compound, symmetry, method, V/N [Å3/atom], measured
CuPtZn2, "Pmmn, no. 59", DFT-r2SCAN, 13.4, -
Ba4GeO, "C2/c, no. 15", DFT-r2SCAN, 44.3, -
CuNb3O8, "C2/m, no. 12", r²SCAN+rVV10, 16.3, CuNb3O8 (P21/c): volume = 11.67 Å³/atom (diffraction)
Cu4Dy4K2S9, "C2/m, no. 12", DFT-r2SCAN, 21.1, volume = 21.20 Å³/atom (diffraction)
Ba16N8O24P7Ta, "Cm, no. 8", r²SCANh, 16.4, -
Ba3In5Pd6, "Pmmn, no. 59", DFT-r2SCAN, 26.0, -
Al2BCaRu2, "P4/mmm, no. 123", DFT-PBEsol, 15.9, -
Ge4TaZr4, "P41, no. 76", DFT-r2SCAN, 18.6, -
Cu9SrZn2, "I41/amd, no. 141", DFT-r2SCAN, 14.0, -
O4SnTi, "Pmn21, no. 31", DFT-r2SCAN, 11.2, -
clinoenstatite (MgO3Si), "P21/c, no. 14", DFT-r2SCAN, 10.4, volume = 10.61 Å³/atom (diffraction)
CaNiIrSi2, I-4m2, DFT-r2SCAN, 15.9, -
P4V, "C2/c, no. 15", DFT-r2SCAN, 16.6, -
La3Mg7Sn4, "C2/m, no. 12", r²SCAN+rVV10, 26.0, -
GaGeNaSe4, "I-4, no. 82", r²SCAN+rVV10, 26.5, -
CuO2Pd, "P42/mmc, no. 131", DFT-r2SCAN, 11.6, -